InNi3Ca3 (Pnma) / PBE / net magnetization 0.00 μ_B/atom
CaCu5-type Pt5Nd / PBEsol / net magnetization 0.52 μ_B/atom
Ni8CoFe3 (Pmmm) / r2SCAN / net magnetization 1.39 μ_B/atom
EuAs2P8 (Cmc21) / PBE+U / net magnetization 0.64 μ_B/atom
SnFe6LiGe3 (R3m), -2.4% biaxial (0001) strain at constant perpendicular cell length / PBEsol (remark: doubtful) / net magnetization 0.83 μ_B/atom
VHf (P-6m2) / r2SCAN / net magnetization 0.73 μ_B/atom
AlAg2Co (R-3m) / r2SCAN+rVV10 / net magnetization 0.46 μ_B/atom
GaFe6Si (P4/mmm), under an applied pressure of 10 GPa / PBEsol / net magnetization 1.61 μ_B/atom
Fe2BiAlO6 (R3), constrained to the ScBiFe2O6 lattice / PBE / net magnetization 0.00 μ_B/atom
Ti2VMoS8 (P3m1) / PBE / net magnetization 0.07 μ_B/atom
VBiSr2O6 (P4/mmm) / PBE (remark: not the ground state) / net magnetization 0.09 μ_B/atom
Al2Co3GeO8 (Imm2), -2.25% [100] uniaxial strain / r2SCAN / net magnetization 0.21 μ_B/atom
Sr3Co3Cu5Cd4 (P63mc) / PBE / net magnetization 0.22 μ_B/atom
Cr3S4-type triiron tetraselenide, AFM, alternating (010) planes / r2SCAN / net magnetization 0.00 μ_B/atom [experiment: Fe3Se4 (C2/m): saturation moment per atom = 0.09857 μB (experimental value quoted from Adachi 1961)]
VTi3O8 (P2/m) / LDA / net magnetization 0.08 μ_B/atom
Ru2FeSi (Fm-3m) / PBEsol / net magnetization 0.93 μ_B/atom
Co2ZrSnH6 (Amm2), +1.6% biaxial strain in the (001) plane / r2SCAN / net magnetization 0.28 μ_B/atom
rock-salt nickelous oxide, (001) in-plane biaxial strain of -1% / PBEsol (remark: not the ground state) / net magnetization 0.52 μ_B/atom
barium ferroniobate (Ba2FeNbO6) (P4/mmm) / LDA / net magnetization 0.39 μ_B/atom
AgCo (R-3m) / LAK / net magnetization 0.91 μ_B/atom
SnVS4, nanosheet, isotropic in-plane strain of +1.5% / HSE06 / net magnetization 0.17 μ_B/atom
MnMo (P4/mmm) / PBEsol / net magnetization 0.00 μ_B/atom
TiVO4 (Pc) / LDA / net magnetization 0.17 μ_B/atom
Cr2IrBa3O9 (P63/mmc) / PBE+U / net magnetization 0.00 μ_B/atom
manganous sulfide (MnS) (P4/nmm), under an applied pressure of 2 GPa / LDA / net magnetization 0.50 μ_B/atom
V3Ba2RbO10 (P4/mmm) / PBE+U / net magnetization 0.00 μ_B/atom
HfVS2Se2, nanosheet / PBE / net magnetization 0.18 μ_B/atom
Mn3SnN (R-3m), +1.5% biaxial strain in the (0001) plane / WC / net magnetization 0.00 μ_B/atom [experiment: unstrained Mn3SnN (perovskite, Pm-3m): saturation moment per atom = 0.396 μB (ferromagnetic, per Mn atom)]
TiVO3 (R3c), +1% biaxial strain in the (10-10) plane / r2SCAN / net magnetization 0.00 μ_B/atom
RuTiSr2O6 (P4/mmm), -2.25% biaxial (001) strain at constant perpendicular cell length / PBEsol (remark: doubtful) / net magnetization 0.04 μ_B/atom
vanadium(IV) carbide (VC) (P-6m2), +2% biaxial (0001) strain at constant perpendicular cell length / LDA / net magnetization 0.00 μ_B/atom
manganese monoselenide (MnSe) (R-3m) / r2SCAN / net magnetization 0.00 μ_B/atom